Simulation summary

* Cd3 Mg1 S1 Te3 (#160): HSE calculated band gap 1.35 eV
* Mn8Te3Se5 (Cm): HSE (remark: not the ground state) calculated band gap 0.00 eV
* Ge1 S1 Sn1 Te1 (#6), +3% uniaxial strain along [010]: r²SCAN0 calculated band gap 1.54 eV
* S3 Se5 Sn2 V2 (#156), spins alternating (10-10) planes: MGGAC calculated band gap 0.00 eV
* C10H18Br2N4S2Sn (P-1), at 1.5 GPa: rVV10 calculated band gap 3.17 eV
* dehydroxylated pyrophyllite (Al2Si4O11): HSE06+D3 calculated band gap 6.15 eV
* Ba3 F18 Ge1 Sn2 (#155): PBEsol+D3 calculated band gap 5.44 eV
* Bi3 In1 Se6 (#160): GW (G0W0@r²SCAN) calculated band gap 0.89 eV; vs experiment: Bi1.5In0.5Se3 (alloy, R-3m): band gap = 0.6 eV (film, optical)
* Pb3 S2 Se1 (#15): HSE calculated band gap 0.74 eV
* LaCoH6 (R-3m): PBEsol+DMFT calculated band gap 1.34 eV
* Ag1 Hg4 (#87): r²SCAN calculated band gap 0.00 eV
* C4H5NO4S (#2), +4.5% biaxial strain in the (001) plane: B3LYP calculated band gap 5.39 eV